Computed values

r2SCAN+D3(BJ) predicts that monoclinic BiSbTe$_{5}$ (Cm, no. 8) (uniaxially strained by -2% along [010]) has a volume of 38 Å3/atom. HSE gives orthorhombic Mo$_{2}$VSi$_{3}$ (Amm2, no. 38) a volume of 14 Å3/atom. SevenNet-l3i5 (machine-learned potential) gives orthorhombic TaMo$_{5}$ (Cmmm, no. 65) a volume of 16 Å3/atom. MACE-MPA-0 (machine-learned potential) predicts that tetragonal Co$_{2}$AgSi$_{2}$ (P4/mbm, no. 127) has a volume of 12 Å3/atom. EAM (force field) predicts that triclinic TaTiW$_{8}$ (P$\bar{1}$, no. 2) has a volume of 16 Å3/atom. MACE-MPA-0 (machine-learned potential) gives NiAs-type MgSe (+1% isotropic strain within the (0001) plane) a volume of 21 Å3/atom. MACE-MPA-0+D3(BJ) (machine-learned potential) predicts that rhombohedral C$_{5}$N$_{4}$ (R3c, no. 161) (at 1 GPa) has a volume of 14 Å3/atom. GGA-PBEsol predicts that tetragonal LaAg$_{4}$ (I4/mmm, no. 139) has a volume of 21 Å3/atom. AM05 gives orthorhombic SrHg$_{2}$Al$_{2}$ (Fmmm, no. 69) a volume of 23 Å3/atom. r²SCAN gives Ta2TiMo3 (P4/mmm) a volume of 16 Å3/atom. r2SCAN+SOC gives tetragonal CsF$_{2}$ (I4/mmm, no. 139) a volume of 21 Å3/atom. AM05 gives Cu (uniaxially strained by +1% along [001]) a volume of 11 Å3/atom. As measured, unstrained Cu (Fm-3m) has a volume of 11.58 Å³/atom (diffraction).